Computed values

Sn2CGe (No. 25) by PET-OMAD-S (machine-learned potential) (remark: doubtful: it relaxed to a cell whose proportions differ from the given one's by over 8%) → formation energy from the elements 0.58 eV atom⁻¹
B2 YCu by DFT (PBE) → incompressibility 69 GPa [measured: bulk modulus = 70.1 GPa (single crystal, from measured single-crystal elastic constants)]
Ti9Nb (No. 187), at 20 GPa by DFT (r2SCAN) → cell length a 2.801 angstrom, c lattice constant 22.51 angstrom, density ρ 5.687 g/cc, mean nearest-neighbour (NN) spacing 2.748 angstrom, min. Nb–1NN distance 2.801 angstrom, longest center-to-vertex distance in the Nb coordination polyhedron 2.865 angstrom
KCl by PBE+SOC → theoretical Eg 5.16 eV [measured: band gap = 8.4 eV (rocksalt)]
Mg2LaNi9 (No. 166), +1% biaxial strain in the (0001) plane by r2SCAN+rVV10 → magnetization M 0.27 Bohr magnetons per atom
InGaCdO4 (R3m) by PET-OMat-S (machine-learned potential) → cell volume per atom 13.3 A^3/atom
MnFePd3Ni3 (No. 47), at 3 GPa by BLYP → magnetization M 1.18 Bohr magnetons per atom
Zn3GeO4 (No. 160), +0.5% biaxial strain in the (0001) plane by r2SCAN+rVV10 → theoretical Eg 0.55 eV
ordered PbSe0.5Te0.5 (No. 99), +1% uniaxial strain along [001] by DFT-LDA → theoretical Eg 0.42 eV [measured: unstrained PbSe0.5Te0.5 (alloy, Fm-3m): band gap = 0.3 eV (300 K, optical gap)]
CrPt2CoO4 (C2/m), -0.75% biaxial strain in the (001) plane by DFT (PBEsol) → cell length a 12.03 angstrom, length of lattice vector b 2.834 angstrom, c lattice constant 4.929 angstrom, density ρ 11.26 g/cc, mean nearest-neighbour (NN) spacing 1.926 angstrom, min. O–1NN distance 1.900 angstrom
ordered MgS0.5Se0.5 (No. 115), -1.6% uniaxial strain along [001] by SevenNet-l3i5 (machine-learned potential) → energy relative to the unstrained structure 0.552 meV/atom, longitudinal stress in uniaxial tension (+) or compression (−) -0.431 GPa
CaCdF4 (No. 123), on the lattice of CaMgF4 by DFT (PBE) (remark: without LO-TO splitting) → maximum zone-center phonon frequency (no LO-TO splitting) 446 cm⁻¹
SbFeO2F2 (No. 15), at 6 GPa by HSE03 → theoretical direct gap Eg,dir 2.122 eV, largest on-site spin moment 4.264 μ_B
HgSO4 (No. 216), at 2 GPa by PBE+SOC (remark: doubtful) → mh* (harmonic average over directions) 7.180 m₀
PbCd2SSe2 (No. 164) by AM05 (remark: without LO-TO splitting) → maximum zone-center phonon frequency (no LO-TO splitting) 208 cm⁻¹
Fe (Im-3m), started as Fmmm by DFT (PBEsol) → electronic DOS in a window of about ±0.2 eV centered on the Fermi energy 0.904 states/eV per atom, mean carrier speed at the Fermi energy 4.190 10⁵ m/s, spin polarization P close to the Fermi level 47.45 %, G_Hill 101.7 GPa, VRH Young's modulus 265.4 GPa, elastic tensor component C11 325.2 GPa [measured: shear modulus = 82 GPa (α bcc), Young's modulus = 207 GPa (ingot iron), C11 = 226 GPa (α, 298 K)]
Pb2SnTiO6 (No. 123) by PBE+rVV10L → cell volume per atom 13.1 A^3/atom
BaMgB8 (No. 31) by DFT (PBE) → density ρ 3.810 g/cc, mean nearest-neighbour (NN) spacing 1.906 angstrom, cell length a 4.448 angstrom, length of lattice vector b 6.472 angstrom, c lattice constant 7.514 angstrom, mean Ba-site bond distance (CN = 15) 3.036 angstrom
CuAu-ordered GaP0.5As0.5 by GFN1-xTB (tight binding) (remark: without LO-TO splitting) → maximum zone-center phonon frequency (no LO-TO splitting) 296 cm⁻¹
Ti3Mo3Al4 (Amm2) by PET-MAD-S 1.6 (machine-learned potential) → formation energy from the elements -0.26 eV atom⁻¹
ordered Hf0.5Zr0.5Cl4 (No. 2), -1.2% biaxial strain in the (100) plane by optB88-vdW (remark: doubtful) → mh* (harmonic average over directions) 1.803 m₀
HfSe2 (No. 14), -2% biaxial strain in the (100) plane by DFT (PBEsol) → theoretical direct gap Eg,dir 0.803 eV [measured: unstrained HfSe2 (1T, P-3m1): smallest direct gap = 2.02 eV (reflectivity)]
ordered InP0.6As0.4 (No. 8) by DFT (r2SCAN) → mh* (harmonic average over directions) 0.116 m₀
Sc2ZrAs2Se2 (Pmmm), -1% biaxial strain in the (001) plane by DFT-LDA → cell length a 5.228 angstrom, length of lattice vector b 5.241 angstrom, c lattice constant 5.323 angstrom, density ρ 5.567 g/cc, mean nearest-neighbour (NN) spacing 2.615 angstrom, min. Sc–1NN distance 2.614 angstrom